* Sr2InTaO6 (C2/m), +2% biaxial strain in the (100) plane: PBE calculated energy band gap 3.6 eV; vs observed: unstrained Sr2InTaO6 (P21/c): band gap = 3.84 eV (powder, diffuse reflectance)
* wurtzite BP (P63mc): PBE calculated energy band gap 1.0 eV; vs observed: BP (F-43m): band gap = 2.0 eV (298 K)
* VTaC2 (P-6m2): rSCAN calculated energy band gap 0.0 eV
* rhombohedral BiFeO3 (R3c), +1% biaxial strain in the (0001) plane: MS2 calculated energy band gap 0.0 eV